Calculated properties

1. rhombohedral intermetallic FeNi (R-3m): PBEsol volumetric mass density 8.844 g/cm^3, mean nearest-neighbour (NN) spacing 2.470 Å, lattice parameter along the a axis 2.470 Å, lattice constant c 12.21 Å, average distance from the Ni site to its 12 nearest neighbors 2.478 Å [observed: FeNi (tetrataenite, P4/mmm): density 8.28 g/cm³]
2. orthorhombic intermetallic Fe<sub>2</sub>Co<sub>3</sub>Au<sub>3</sub> (Pmmm), at 16 GPa: PBE total magnetic moment per atom 1.4 μ_B/atom
3. tetragonal GaAlAs<sub>2</sub> (gallium aluminum arsenide) (P-4m2), -1.5% biaxial strain in the (001) plane: GFN1-xTB (tight binding) elastic strain energy 2.680 meV atom⁻¹, mean in-plane normal stress in the tension-positive convention -1.279 GPa
4. Ni4GeSi3 (Amm2), +1.5% biaxial strain in the (001) plane: r²SCAN electronic density of states near the Fermi level (within about 0.2 eV) 0.278 states/eV per atom, elastic strain energy 4.734 meV atom⁻¹, mean in-plane normal stress in the tension-positive convention 4.256 GPa
5. tetragonal CuLaOSe (P4/nmm), +3% biaxial strain in the (001) plane: PBEsol static dielectric constant κ 24
6. orthorhombic AsFGe<sub>2</sub> (Pmn2<sub>1</sub>): LDA (remark: doubtful: the gap is so narrow that the bands may be inverted) conduction-band effective mass 0.21 m_e
7. tetragonal intermetallic V<sub>4</sub>Zn<sub>5</sub> (I4/mmm): PBE volume per atom 14 Å³ per atom [observed: volume 14.22 Å³/atom (diffraction)]
8. monoclinic Ga<sub>3</sub>AlN<sub>4</sub> (gallium aluminum nitride) (Pm), at 16 GPa: GW (G₀W₀@PBE) calculated VBM–CBM gap 4.3 eV [observed: Al0.25Ga0.75N (alloy): optical gap 4.2 eV (film, nanostructure, 10 K, approximate absorption edge, waveguide layer in GaN quantum dot heterostructure, photoluminescence excitation)]
9. tetragonal GaAl<sub>3</sub>N<sub>4</sub> (gallium aluminum nitride) (P-4m2), -3.6% biaxial strain in the (110) plane, other dimensions held: r²SCAN (remark: doubtful) hole effective mass (harmonic mean over directions) 0.718 m_e
10. trigonal Mo<sub>2</sub>SSe<sub>3</sub> (P-3m1), P-3m1 order with 5% unlike pairs: PBE+D3(BJ) configurational energy (P3m1 ordering taken as zero) 1.490 meV atom⁻¹
11. cubic Gd<sub>3</sub>InN (gadolinium indium nitride) (Pm-3m): PBE total magnetic moment per atom 4.3 μ_B/atom
12. hexagonal TiS (titanium sulfide) (P-6m2): LAK average Fermi velocity 2.465 10⁵ m/s
13. SnGeSe4, sheet: PBE calculated VBM–CBM gap 0.3 eV
14. γ-O<sub>7</sub>Si<sub>2</sub>Y<sub>2</sub> (P2<sub>1</sub>/c), -2.25% biaxial strain in the (001) plane, other dimensions held: HSE06@PBE calculated VBM–CBM gap 7.0 eV
15. rhombohedral intermetallic PdFe (R-3m): r2SCAN+rVV10 electronic density of states near the Fermi level (within about 0.2 eV) 0.849 states/eV per atom, average Fermi velocity 3.954 10⁵ m/s, spin polarization around the Fermi energy -68.65 %, max. atomic spin moment m<sub>s</sub> 3.157 μB [observed: PdFe (CuAu type, P4/mmm): ordered moment 2.9 μB (for Fe, ordered state)]
16. hexagonal InAlO<sub>3</sub> (indium aluminum oxide) (P6<sub>3</sub>/mmc), -1% uniaxial strain along [0001]: PBEsol volume per atom 11 Å³ per atom